Calculated properties

1. FeCl2 (R-3m), -0.75% biaxial strain in the (0001) plane: rev-vdW-DF2 density of states within about 0.2 eV of the Fermi energy 0.777 states/eV per atom, average band velocity magnitude at EF 1.550 10⁵ m/s, near-EF spin polarization -100 %, largest atomic spin magnetic moment 3.493 Bohr magnetons, total energy per atom referenced to zero strain 0.780 meV/atom, mean biaxial stress (tension positive) -0.687 GPa [measured: unstrained FeCl2 (hexagonal, R-3m): ordered moment 4.4 μB (for Fe, neutron diffraction)]
2. tetragonal RuCo2PdSi8 (P4/mmm): vdW-DF density of states within about 0.4 eV of the Fermi energy 0.331 states/eV per atom
3. PtS (P42/mmc): SevenNet-0 (machine-learned potential) lowest zone-centre optic mode frequency (negative when imaginary) 69.86 cm^-1
4. orthorhombic CaHf2O5 (Cmcm), +0.75% biaxial strain parallel to (001): LDA total energy per atom referenced to zero strain 1.425 meV/atom, mean biaxial stress (tension positive) 2.392 GPa
5. hexagonal ordered NbAs0.5P0.5 (P-6m2): PBEsol bulk modulus 187 GPa
6. orthorhombic NbMo3 (Cmmm), [010] axis strained uniaxially by +1%: LDA density of states within about 0.2 eV of the Fermi energy 0.516 states/eV per atom, average band velocity magnitude at EF 7.099 10⁵ m/s
7. SrY2CoO5 (Immm), no spin: PBEsol volume 12.6 Å3/atom
8. rhombohedral BaTiO3 (R3m), [0001] axis strained uniaxially by -1%: PBE a 5.754 Å, lattice parameter c 7.026 Å, mass density 5.767 g/cm3, mean nearest-neighbour (NN) spacing 2.060 Å, minimum first-shell coordination distance d_min of O 1.877 Å, largest O–ligand distance in the first coordination shell 1.877 Å [measured: unstrained BaTiO3 (R3m): a = 5.654, c = 6.954 Å (diffraction); unstrained BaTiO3 (tetragonal, P4mm): density 5.9988 g/cm³ (single crystal, 298 K)]
9. CdSiN2 (Cm), on the lattice of MnSiN2: PBEsol conduction-band effective mass 0.13 mₑ
10. Gd2IrGe3 (P63/mmc): PBE+U volume 21.1 Å3/atom
11. tetragonal Pb2NbSnO6 (P4mm): rSCAN volume 14.3 Å3/atom
12. ordered MoS0.5Se1.5, sheet, uniaxial strain of +3.2% parallel to the shortest primitive vector, no Poisson relaxation: GFN1-xTB (tight binding) theoretical smallest direct gap 1.166 eV
13. tetragonal Sr2TiSnO6 (I4/m), [001] axis strained uniaxially by +0.8%: PBEsol a 5.571 Å, lattice parameter c 8.094 Å, mass density 5.787 g/cm3, mean nearest-neighbour (NN) spacing 2.094 Å, minimum first-shell coordination distance d_min of Sn 2.051 Å, largest Sn–ligand distance in the first coordination shell 2.072 Å
14. PbCdTe2 (P3m1): MACE-MPA-0 (machine-learned potential) elastic modulus C11 35.66 GPa, elastic modulus C12 19.65 GPa, elastic modulus C13 22.29 GPa, elastic modulus C33 43.58 GPa, elastic modulus C44 -1.03 GPa
15. AgAuF4 (I4/mcm): PET-OMat-S+D3(BJ) (machine-learned potential) volume 15.1 Å3/atom [measured: volume 15.12 Å³/atom (diffraction)]
16. hcp Cd (P63/mmc), -4.5% biaxial strain parallel to (10-10): revPBE+D3(BJ) (remark: doubtful) average band velocity magnitude at EF 13.08 10⁵ m/s
17. rhombohedral ordered InGa0.5Al0.5S3 (R3): SevenNet-l3i5 (machine-learned potential) (remark: without LO-TO splitting) ω_max(Γ) 333 cm^-1
18. hexagonal TaNbCN (P-6): r2SCAN volume 11.8 Å3/atom
19. orthorhombic ordered In0.8Ga0.2P (Imm2), [001] axis strained uniaxially by -2.4%: r2SCAN hole effective mass mh* harmonically averaged over directions 0.197 mₑ, total energy per atom referenced to zero strain 2.956 meV/atom, tension-positive uniaxial stress -1.540 GPa
20. GaAl4BN6 (Cm): revPBE+D3(BJ) theoretical smallest direct gap 3.498 eV
21. ZrTaC2 (Pmm2), -1.5% biaxial strain in the (001) plane: SevenNet-l3i5 (machine-learned potential) total energy per atom referenced to zero strain 9.187 meV/atom, mean biaxial stress (tension positive) -8.250 GPa
22. cubic HgZn2Sn (F-43m): PW91 average band velocity magnitude at EF 11.28 10⁵ m/s
23. orthorhombic Ag5AuIn2 (C222), [010] axis strained uniaxially by +1.6%: PBE theoretical band-gap energy 0.00 eV
24. Pt: GFN1-xTB (tight binding) volume 17.3 Å3/atom [measured: volume 15.09 Å³/atom (diffraction)]
25. rhombohedral MgSiPAs (R3m), -3% biaxial strain parallel to (0001): LAK volume 21.8 Å3/atom
26. hexagonal Y2SeTe2 (P-6m2): PBE (remark: without LO-TO splitting) ω_max(Γ) 246 cm^-1
27. MnTiO3-II: r2SCAN (remark: doubtful) hole effective mass mh* harmonically averaged over directions 4.465 mₑ
28. rhombohedral ordered In0.6Al0.4N (R3m): PET-OMat-S (machine-learned potential) formation energy per atom -0.44 eV per atom
29. trigonal ZrTe2 (P-3m1), +2% biaxial strain parallel to (0001): PBE+D3(BJ) a 3.941 Å, lattice parameter c 6.457 Å, mass density 6.623 g/cm3, mean nearest-neighbour (NN) spacing 2.893 Å, minimum first-shell coordination distance d_min of Te 2.893 Å, largest Te–ligand distance in the first coordination shell 2.893 Å [measured: unstrained ZrTe2 (P-3m1): density 6.38 g/cm³; unstrained ZrTe2 (octahedral, P-3m1): a = 3.95, c = 6.63 Å (metal-rich sample)]
30. trigonal ordered WTaSe3.5Te0.5 (P3m1): rev-vdW-DF2 mass density 8.915 g/cm3, mean nearest-neighbour (NN) spacing 2.593 Å, a 3.404 Å, lattice parameter c 26.17 Å, ⟨d⟩ from the Ta site to its 6 NNs 2.597 Å
31. alpha-Ga, +3.6% biaxial strain parallel to (100): PBE+rVV10L volume 20.5 Å3/atom [measured: unstrained Ga (Cmce): volume 19.47 Å³/atom (diffraction)]
32. rhombohedral Ta3Se8 (R-3), at the lattice parameters of Ir3Se8: PBEsol mean nearest-neighbour (NN) spacing 2.469 Å, ⟨d⟩ from the Ta site to its 6 NNs 2.488 Å